First-principles data

Cu<sub>3</sub>Sn in P6<sub>3</sub>/mmc by PBEsol => cell volume per atom 13.8 Å³ per atom [experiment: Cu3Sn (Cmcm): volume = 14.29 Å³/atom (293 K, diffraction)]
LuYIn<sub>4</sub>Ga<sub>2</sub> in Pmm2, +3% biaxial strain in the (001) plane, other dimensions held by vdW-DF-C09 => mean density of states in a window of roughly ±0.2 eV centred on E<sub>F</sub> 0.411 states/eV per atom, ΔE vs. the undeformed cell 18.20 meV/atom, avg. in-plane stress (+ = tension) 3.995 GPa
ZrTaNbN3 in Imm2 by PET-OMAD-S (machine-learned potential) => ΔH<sub>f</sub> -1.43 eV per atom
BeZn<sub>3</sub>Hg<sub>3</sub>S<sub>7</sub> in R3m by LDA => electron band mass 0.08 m_e